compound  space group  case  functional  remark  result  observed
CoMnSrP2  I-4m2  -  r²SCAN  -  C33 102.6 GPa; C44 51.02 GPa; ν_H 0.242; longitudinal wave velocity of the polycrystalline aggregate 5.789 km/s; aggregate shear-wave velocity V_S 3.379 km/s; θ_D^el 438.0 K  -
Al2MgSe4  Fd-3m  -  r²SCAN+D3(BJ)  doubtful: it includes the strain energy of another functional's geometry  formation energy -1.12 eV atom⁻¹  -
aluminum monoselenide (AlSe)  P6_3/mmc  -  rev-vdW-DF2  -  formation energy -0.38 eV atom⁻¹  -
SnGePb  P3m1  -  GGA-PBEsol  -  average volume per atom 32.4 Å³/atom  -
Pt2Ta  I4/mmm  -  r²SCAN  -  length of lattice vector a 3.390 Å; lattice parameter c 8.434 Å; density ρ 19.57 g/cm^3; mean nearest-neighbor separation 2.740 Å  -
CuNa2CsO2  I4/mmm  -  GGA-PBEsol  without LO-TO splitting  highest optical phonon frequency at Γ 609 cm-1  -
Ga4N3As  Pmm2  -  HSE  -  density of states within about 0.2 eV of the Fermi energy 0.038 states/eV per atom  -
Se  P3121  +1.5% shear strain between [11-20] and [0001]  rev-vdW-DF2  without LO-TO splitting  highest optical phonon frequency at Γ 198 cm-1  unstrained Se (trigonal, P3121): highest zone-centre phonon 237 cm⁻¹ (A1 Raman)
ZnCu2SiS3Se  Cm  -  HSE  -  calculated minimum direct energy gap 2.303 eV  -
AuAgBa2As2  P-6m2  -  GGA-PBEsol  -  frequency of the lowest Γ-point optical mode (negative values denote imaginary frequencies) 57.65 cm-1  -
Mo2NbTa3C6  P3m1  -  GGA-PBEsol  -  density of states within about 0.4 eV of the Fermi energy 0.404 states/eV per atom; Voigt–Reuss–Hill shear modulus 211.9 GPa; Young's modulus E in the Hill approximation 527.3 GPa; C11 607.1 GPa; C12 189.0 GPa; C13 234.8 GPa  -
Sn2Si7C  R3m  +1.5% biaxial strain in the (0001) plane, other dimensions held  OFR2  -  density of states within about 0.2 eV of the Fermi energy 0.070 states/eV per atom  -
ScZn2LiSe4  I-42m  using the LiZn2GaSe4 cell parameters  HISS  without LO-TO splitting  highest optical phonon frequency at Γ 406 cm-1  -
In3Ga2AlP6  P-4m2  -  LDA  -  electron effective mass 0.10 m0  -
Pd2B  P6_3/mmc  -  SCAN  -  formation energy -0.17 eV atom⁻¹  -
RhRuHfMg  F-43m  -  BEEF-vdW  without LO-TO splitting  highest optical phonon frequency at Γ 298 cm-1  -
InScY2N4  Pmmm  pressurized to 2.5 GPa  MACE-MPA-0 (machine-learned potential)  -  average volume per atom 13.4 Å³/atom  -
NiCuSb2  P-3m1  +2% biaxial strain in the (11-20) plane, other dimensions held  optB88-vdW  -  density of states within about 0.2 eV of the Fermi energy 0.387 states/eV per atom; Fermi velocity averaged over the Fermi surface 7.224 10⁵ m/s  -
Ga3AlAg6Sr2  P-6m2  -  vdW-DF3-opt1  -  formation energy -0.26 eV atom⁻¹  -
cubic perovskite calcium tin oxide  -  -  PBE0  -  calculated band gap E_g 3.89 eV  CaSnO3 (orthorhombic perovskite, Pnma): band gap 4.4 eV
CuNiLaCa  Amm2  -4.5% uniaxial strain parallel to [001]  HSEsol  -  average volume per atom 22.4 Å³/atom  -
Al2ScYO6  R-3  -  HSE  doubtful: it includes the strain energy of another functional's geometry  enthalpy of mixing ΔH_mix from the R-3 end members YSc3O6 and YAl3O6 -9.459 meV per atom  -
Ga2STe2  Imm2  pressurized to 2 GPa  r²SCAN  -  length of lattice vector a 4.079 Å; b lattice parameter 11.89 Å; lattice parameter c 5.643 Å; density ρ 5.180 g/cm^3; mean nearest-neighbor separation 2.380 Å; shortest Te–X distance (X in the first shell) 2.619 Å  -
nickel monosilicide (NiSi)  Pmmn  under +1.12% shear between [001] and [010]  GGA-PBEsol  without LO-TO splitting  highest optical phonon frequency at Γ 417 cm-1  NiSi (Pnma): highest zone-centre phonon 398 cm⁻¹ (film, Raman scattering at room temperature)